DFT results

Calculations on stannite Cu2HgSiTe4 in I-42m (+0.8% uniaxial strain along [100]) with DFT-r2SCAN yield a volume of 28.1 Å³/atom. Calculations on CuAu-ordered CuInS2 in P-4m2 with PBEsol+D3(BJ) yield a volume of 20.2 Å³/atom. Experimentally, CuInS2 (I-42d) has a volume of 21.04 Å³/atom (diffraction).